Simulation summary

TaAlO₄ (space group I4₁/a)
functional: MS2
remark: doubtful: it includes the strain energy of another functional's geometry
formation energy: -3.04 eV/atom

Al₃Y₂N₅ (space group Immm), on the lattice of Y2Sc3N5
functional: PET-MAD-S 1.6 (machine-learned potential)
remark: without LO-TO splitting
highest zone-center phonon frequency: 660 cm-1

CoCuAl (space group Imma), at 12 GPa
functional: r²SCAN
net magnetic moment: 0.36 μB/atom

MgGaScO₄ (space group R3m)
functional: MACE-MPA-0 (machine-learned potential)
formation energy: -2.83 eV/atom

MoWS₆ (space group Amm2), +3% biaxial strain in the (001) plane
functional: GFN1-xTB (tight binding)
remark: doubtful: it relaxed to a cell whose proportions differ from the given one's by over 8%
volume: 21.9 Å³/atom

GaScO3 (space group R-3c)
functional: WC
shear modulus (Hill average): 73.47 GPa
Young's modulus (Hill average): 191.3 GPa
elastic constant C11: 319.2 GPa
elastic constant C12: 161.3 GPa
elastic constant C13: 98.55 GPa

W₂ZnCdO₈ (space group P2)
functional: PBEsol
volume: 11.7 Å³/atom

CdZn5O6 (space group P3m1), +0.5% biaxial strain in the (0001) plane
functional: HSE06@PBE
calculated smallest direct gap: 1.725 eV

CoMoSi (space group F-43m)
functional: revPBE
net magnetic moment: 0.23 μB/atom

PbHgSSe (space group Pmm2), at 1.5 GPa
functional: PBEsol
longest distance from Pb to its first shell of neighbours: 2.919 Å
change in volume: -5.560 %

cubic perovskite NbKO₃
functional: PBE
volume: 13.0 Å³/atom
experiment: NbKO3 (P4mm): volume = 12.98 Å³/atom (diffraction)

GaCu₂ScO₄ (space group P-3m1)
functional: PBE
volume: 12.3 Å³/atom

ZrAl₂SrO₆ (space group P4/mmm)
functional: PBEsol
hole mass (harmonic mean over directions): 1.616 m_e

WZr₂Ge₆ (space group C222), +4.5% shear strain between [100] and [010]
functional: PBEsol
density of states within about 0.2 eV of the Fermi level: 0.282 states/eV per atom
energy relative to the unstrained cell: 11.16 meV/atom
shear stress: 4.847 GPa

HgCdPCl (space group Pmm2), +1.2% biaxial strain in the (010) plane
functional: MACE-MPA-0 (machine-learned potential)
volume: 30.0 Å³/atom

CuCo (space group P-6m2)
functional: optB86b-vdW
density of states within about 0.2 eV of the Fermi level: 1.052 states/eV per atom
mean Fermi velocity: 3.091 10⁵ m/s
spin polarisation near the Fermi level: -67.82 %
largest spin moment on one atom: 1.621 μB

NbTaV2Si4 (space group Pmmm), at 4 GPa
functional: WC
volume: 13.9 Å³/atom

PbSi11 (space group P3m1)
functional: MACE-MPA-0 (machine-learned potential)
volume: 21.9 Å³/atom

hexagonal close-packed Mg, +3% biaxial strain in the (10-10) plane
functional: PBE+D3(BJ)
lowest optical phonon at the zone centre (negative if imaginary): 116.6 cm⁻¹

MnCoAg₂O₄ (space group I-4m2)
functional: PET-OMat-S (machine-learned potential)
elastic constant C44: 31.00 GPa
Poisson's ratio (Hill average): 0.385
longitudinal speed of sound in a polycrystal: 5.014 km/s
transverse speed of sound in a polycrystal: 2.167 km/s
elastic Debye temperature: 319.8 K

FeP (space group P6₃/mmc)
functional: PBEsol
volume: 11.5 Å³/atom
experiment: FeP (Pna21): volume = 11.65 Å³/atom (diffraction)

Ga₆N₃P₂As (space group P3m1), +2.4% biaxial strain in the (0001) plane
functional: PBEsol
volume: 16.4 Å³/atom

MnCsPO₄ (space group Pnma)
functional: r²SCAN
largest spin moment on one atom: 4.500 μB

In2AlAs3 (space group P3m1)
functional: PBEsol
bulk modulus: 61 GPa

InFeO₃ (space group R32)
functional: PBEsol
bulk modulus: 180 GPa

WVCN (space group P3m1)
functional: SevenNet-l3i5 (machine-learned potential)
lowest optical phonon at the zone centre (negative if imaginary): 182.7 cm⁻¹

SrNi5 (space group P6/mmm)
functional: r2SCAN+rVV10
calculated band gap: 0.00 eV

LiGa2 (space group P6/mmm)
functional: PBEsol
lowest optical phonon at the zone centre (negative if imaginary): 54.43 cm⁻¹

rock-salt RbI
functional: LAK
calculated smallest direct gap: 4.311 eV
experiment: band gap = 6.3 eV (NaCl structure)

Sn₃SiO₈ (space group R-3), +0.5% biaxial strain in the (0001) plane
functional: PBEsol
strain normal to the (0001) plane: -0.259 %

YScLi₂S₄ (space group C2/m)
functional: GW (G₀W₀@PBE)
calculated smallest direct gap: 3.425 eV

fcc Al, +1% uniaxial strain along [111]
functional: PBEsol
lattice constant a: 4.019 Å
density: 2.761 g/cm³
mean distance to the nearest neighbour: 2.829 Å
shortest distance from Al to its first shell of neighbours: 2.829 Å
longest distance from Al to its first shell of neighbours: 2.855 Å
mean transverse strain: -0.335 %
experiment: unstrained Al (fcc, Fm-3m): a = 4.05 Å (298 K, X-ray diffraction), density = 2.7 g/cm³